formula & symmetry & system & method & remark & result & lab value \\
\hline
NiRuSi & P4/nmm & - & HSE & - & net magnetization 0.60 μ_B/atom & - \\
Cu$_{3}$Li$_{3}$P$_{2}$S$_{8}$ & P1 & - & PBEsol+D3 & doubtful: it includes the strain energy of another functional's geometry & heat of formation -0.76 eV/atom & - \\
V3B2 & P4/mbm & +1.6% biaxial strain in the (001) plane, other dimensions held & vdW-DF-cx & - & R at 589 nm 53.90 %; index of refraction at 589 nm 3.828; extinction coefficient at 589 nm 3.147; index of refraction at 193 nm 1.512; extinction coefficient at 193 nm 2.265 & - \\
Nb2W3Mo4 & P-3m1 & - & GGA-PBEsol & - & atomic volume 15.9 Å3/atom & - \\
Al7P2AsSb4 & R3m & - & MS-PBEl & doubtful: it includes the strain energy of another functional's geometry & heat of formation -0.31 eV/atom & - \\
NiMoTi$_{2}$ & Fm-3m & - & r²SCAN & - & density of electronic states g(E) within roughly 0.2 eV on either side of the Fermi level 0.480 states/eV per atom; mean magnitude of the group velocity on the Fermi surface 3.510 10⁵ m/s & - \\
WRhNi2 & I4/mmm & - & GGA-PBEsol & - & Debye temperature (elastic) 424.7 K & - \\
L10 PtCo & P4/mmm & +1.5% equibiaxial strain in (001) & PBEsol+SOC & - & net magnetization 1.10 μ_B/atom & unstrained PtCo (P4/mmm): net moment 1.2 μB/atom \\